First-principles data

CSi3 [P-6m2, #187] by rMS-RPBEl → electronic DOS in a window of about ±0.2 eV centered on the Fermi energy 0.130 states/eV per atom
ZnZr3 [Pmmn, #59], on the lattice of MgZr3 by LDA → electronic DOS in a window of about ±0.2 eV centered on the Fermi energy 1.059 states/eV per atom
SrMgZnIn2 [I-4m2] by PBEsol+D3(BJ) → electronic DOS in a window of about ±0.2 eV centered on the Fermi energy 0.446 states/eV per atom
TiGaAl [P4/nmm] by LAK → electronic DOS in a window of about ±0.2 eV centered on the Fermi energy 0.489 states/eV per atom
L10 NiFe, +0.5% biaxial strain in the (110) plane by HSE06 (remark: doubtful: it relaxed to a cell whose proportions differ from the given one's by over 8%) → electronic DOS in a window of about ±0.2 eV centered on the Fermi energy 0.271 states/eV per atom, degree of spin polarisation around EF -21.51 %, maximum atom-resolved spin moment 3.424 μB, strain energy per atom 0.494 meV per atom, mean biaxial stress (tension positive) 1.283 GPa; vs measured: unstrained NiFe (alloy, Fm-3m): ordered moment = 2.6 μB (for Fe, neutron diffuse scattering)
CuAl7 [C2/m, #12] by r²SCAN → electronic DOS in a window of about ±0.2 eV centered on the Fermi energy 0.352 states/eV per atom
Zr2WSi6 [C222], on the lattice of Ta2WSi6 by rVV10 → electronic DOS in a window of about ±0.2 eV centered on the Fermi energy 0.225 states/eV per atom
PtRhAl2 [I4/mmm] by PBEsol → electronic DOS in a window of about ±0.2 eV centered on the Fermi energy 0.257 states/eV per atom, average vF 8.822 10⁵ m/s, Voigt–Reuss–Hill shear modulus 86.93 GPa, Young's modulus (Voigt–Reuss–Hill average) 229.1 GPa, single-crystal elastic constant C11 309.5 GPa, single-crystal elastic constant C12 145.2 GPa
PtAu2Zn3 [P4/mmm] by r²SCAN → electronic DOS in a window of about ±0.2 eV centered on the Fermi energy 0.279 states/eV per atom
TaV3Ga2C2 [P3m1, #156] by HISS → electronic DOS in a window of about ±0.2 eV centered on the Fermi energy 0.395 states/eV per atom
Sc3ZrCu2 [P4/mmm, #123], +1.2% biaxial strain in the (001) plane by PBEsol → electronic DOS in a window of about ±0.2 eV centered on the Fermi energy 0.887 states/eV per atom, strain energy per atom 2.396 meV per atom, mean biaxial stress (tension positive) 1.698 GPa
Sc3S4 [I4/mmm, #139], -1.6% biaxial strain in the (100) plane by HSE06 → electronic DOS in a window of about ±0.2 eV centered on the Fermi energy 0.211 states/eV per atom, strain energy per atom 7.536 meV per atom, mean biaxial stress (tension positive) -4.033 GPa
Pb5C4Ge [I-4m2, #119] by r²SCAN → electronic DOS in a window of about ±0.2 eV centered on the Fermi energy 0.133 states/eV per atom
BaLaPt4 [F-43m, #216], on the lattice of CaLaPt4 by LDA (VWN) → electronic DOS in a window of about ±0.2 eV centered on the Fermi energy 0.640 states/eV per atom
CaAl2Si2 [P6_3/mmc, #194] by LDA → electronic DOS in a window of about ±0.2 eV centered on the Fermi energy 0.194 states/eV per atom
MgYPt2Si2 [P-3m1, #164] by MS-PBEl → electronic DOS in a window of about ±0.2 eV centered on the Fermi energy 0.368 states/eV per atom
V2Os [P-3m1, #164] by r²SCAN → electronic DOS in a window of about ±0.2 eV centered on the Fermi energy 0.514 states/eV per atom
Ta2ZrCN2 [P3m1, #156] by HSE06 → electronic DOS in a window of about ±0.2 eV centered on the Fermi energy 0.320 states/eV per atom, Voigt–Reuss–Hill shear modulus 172.5 GPa, Young's modulus (Voigt–Reuss–Hill average) 438.6 GPa, single-crystal elastic constant C11 536.9 GPa, single-crystal elastic constant C12 181.7 GPa, single-crystal elastic constant C13 239.5 GPa
HfVS2Se2 [C2/m] by rev-vdW-DF2 → electronic DOS in a window of about ±0.2 eV centered on the Fermi energy 0.481 states/eV per atom, degree of spin polarisation around EF 82.53 %, maximum atom-resolved spin moment 1.109 μB
TaRuN2 [Pmma, #51] by HSE06 → electronic DOS in a window of about ±0.2 eV centered on the Fermi energy 0.248 states/eV per atom
Heusler ScPd2Sn [Fm-3m, #225], +2% uniaxial strain along [001] by r²SCAN → electronic DOS in a window of about ±0.2 eV centered on the Fermi energy 0.453 states/eV per atom, average vF 5.212 10⁵ m/s, ħω_p (directional average) 4.487 eV, Drude ħω_p (ab-plane component) 4.399 eV, c-axis unscreened plasma energy 4.656 eV, directionally averaged resistivity–mean free path product 14.13 10⁻¹⁶ Ω m²
ZrNiCuSi2 [I-4m2, #119] by HSE06 → electronic DOS in a window of about ±0.2 eV centered on the Fermi energy 0.194 states/eV per atom, Voigt–Reuss–Hill shear modulus 95.07 GPa, Young's modulus (Voigt–Reuss–Hill average) 240.3 GPa, single-crystal elastic constant C11 266.0 GPa, single-crystal elastic constant C12 107.4 GPa, single-crystal elastic constant C13 123.9 GPa
TaMoCo2 [Cmmm, #65] by HSE06 → electronic DOS in a window of about ±0.2 eV centered on the Fermi energy 0.597 states/eV per atom, average vF 6.353 10⁵ m/s
IrSn2 [Fm-3m, #225] by HSE12 → electronic DOS in a window of about ±0.2 eV centered on the Fermi energy 0.326 states/eV per atom, average vF 9.413 10⁵ m/s